Simulation summary

crystal, symmetry, system, method, remark, calculated smallest direct gap [eV], observed
wolframite-type gallium orthotantalate, -, -1% [100] uniaxial strain, DD-RSH-CAM, -, 6.626, -
ordered Ga0.2Al0.8As0.8P0.2, "I-4m2, tetragonal", -, evGW0@PBEsol, -, 1.910, -
ordered GaP0.2As0.8, "I-4m2, tetragonal", "+1.6% biaxial strain parallel to (001), zero out-of-plane strain", TM, doubtful: the cell isn't fully relaxed, 0.819, "GaP0.2As0.8 (alloy, F-43m): band gap = 1.67 eV (polycrystal, 1e+17 carriers per cm³, 300 K, direct, electroreflectance)"
Al2ScN3, "I-4m2, tetragonal", -1.5% [100] uniaxial strain, LDA, -, 2.247, -
PdCs2F6, "P-3m1, trigonal", -, DD-r2SCANH, -, 7.308, -
Sn2GeSTe2, P3m1, at 4 GPa, r2SCAN, -, 0.204, -
pyrite-type GeN2, -, -, HSE12s, -, 4.609, -
YIn2ScN4, "C2/m, monoclinic", -, DD-r2SCANH, -, 3.183, -
Al2GaP2As, "P3m1, trigonal", pressurized to 1 GPa, GW (G₀W₀@HSE06), -, 2.967, -
KSiO2H, Cmcm, -, r2SCAN, -, 5.096, -
nitrate of soda (NaNO3), "R32, rhombohedral", -, DSH, -, 9.282, -
ordered Mg0.25Zn0.75S0.75Se0.25, "Amm2, orthorhombic", (001) in-plane biaxial strain of -3%, HSE06, -, 3.056, -
Rb2CsI3, "P-3m1, trigonal", -, TPSS, -, 4.294, -
chalcopyrite silver gallium diselenide, "I-42d, tetragonal", +0.8% [110] uniaxial strain, evGW0@r2SCAN, -, 1.374, unstrained AgGaSe2 (I-42d): band gap = 1.83 eV
aluminum orthophosphate (AlPO4), "Cmmm, orthorhombic", at the lattice parameters of AlAsO4, HSE06, -, 3.757, -
cubic trihafnium tetranitride, "I-43d, cubic", -, HISS+SOC, -, 2.327, band gap = 2.05 eV (soft X-ray absorption and emission spectroscopy)